Calculations on La4YS4Cl [C2/m] with r2SCAN yield a volume per atom of 24.5 Å3/atom.
Calculations on monoclinic FeF2 [Cm] with PBE yield a volume per atom of 13.8 Å3/atom. In experiments on FeF2 (P42/mnm), the volume is 12.16 Å³/atom (diffraction).
Calculations on monoclinic Y2Mn4O7 [C2/m] with r²SCAN+U yield a volume per atom of 12.8 Å3/atom.
With r2SCAN, we obtain for orthorhombic Mn3Ru [Cmcm] a volume per atom of 13.9 Å3/atom.
With HSE06, we obtain for monoclinic CaAu2ThO4 [C2/m] a volume per atom of 17.9 Å3/atom.
With r2SCAN, we obtain for triclinic Ag2Nb4O11 [P-1] a volume per atom of 13.3 Å3/atom. Experiment gives Ag2Nb4O11 (Cc) a volume of 12.12 Å³/atom (diffraction).
Calculations on NaFe2F6 [Cmmm] with r²SCAN+U yield a volume per atom of 12.5 Å3/atom.
With PBE, we obtain for RbOH·H2O [Cmc21] a volume per atom of 12.3 Å3/atom.
Calculations on monoclinic (H3O)YF4 [Cc] with PBE yield a volume per atom of 10.6 Å3/atom.
With r2SCAN, we obtain for Ba2MnTiO6 [R3m] a volume per atom of 13.1 Å3/atom.
With r²SCAN+U, we obtain for tetragonal NaYVO4 [P-421m] a volume per atom of 12.1 Å3/atom.
Calculations on rhombohedral ScAsO3 [R3m] with r²SCAN+rVV10 yield a volume per atom of 14.3 Å3/atom.